HSE run on CdPb2O2I2 (No. 12) finished: theoretical minimum vertical band gap = 3.263 eV
HSE run on AlTlZnS4 (No. 82) finished: theoretical minimum vertical band gap = 2.391 eV
DSH run on VAu3Se4 (No. 215), biaxially strained by +1.5% in the (110) plane, cell otherwise fixed finished: theoretical minimum vertical band gap = 1.879 eV
WC run on Lu4Ba3O9 (No. 155), +5.4% [11-20]/[1-100] shear strain finished: theoretical minimum vertical band gap = 3.077 eV; vs lab value: unstrained Lu4Ba3O9 (R3): band gap = 5.64 eV (powder, diffuse reflectance)
HSEsol run on KLi2Sb (Pmmn) finished: theoretical minimum vertical band gap = 1.484 eV
r²SCAN run on GaB4P4Sb (No. 82) finished: theoretical minimum vertical band gap = 1.926 eV
DD-RSH-CAM run on Sr2Ca2P2S (I4/mmm) finished: theoretical minimum vertical band gap = 1.727 eV
RS-DDH run on h-BN, uniaxial ε_[1-100] = +1.5%, ε⊥ = 0 finished: theoretical minimum vertical band gap = 6.732 eV; vs lab value: BN (hexagonal (layered), P63/mmc): smallest direct gap = 6.42 eV (film, 300 K, photocurrent excitation spectroscopy)
TM run on ZrTe2S6 (No. 12) finished: theoretical minimum vertical band gap = 1.058 eV
HSE run on ordered Mg0.4Zn0.6S0.2Se0.8 (No. 160), (10-10) in-plane biaxial strain of +1.6% finished: theoretical minimum vertical band gap = 2.462 eV, E(ε) − E(0) = 3.757 meV atom⁻¹, average in-plane stress (tensile positive) = 1.569 GPa
DD-r2SCANH run on AuPS2 (No. 6), (100) in-plane biaxial strain of +1% finished: theoretical minimum vertical band gap = 1.902 eV
DD-r2SCANH run on CuRb2KO2 (No. 139) finished: theoretical minimum vertical band gap = 4.096 eV
HSE run on ordered CuIn0.5Ga0.5O2 (No. 58) finished: theoretical minimum vertical band gap = 2.140 eV
evGW@r2SCAN run on Ti2CaO5 (No. 59) finished: theoretical minimum vertical band gap = 6.601 eV
HISS run on half-Heusler TiIrAs (F-43m), at 2 GPa finished: theoretical minimum vertical band gap = 2.085 eV
LDA run on Mg4CsP3 (No. 123) finished: theoretical minimum vertical band gap = 1.309 eV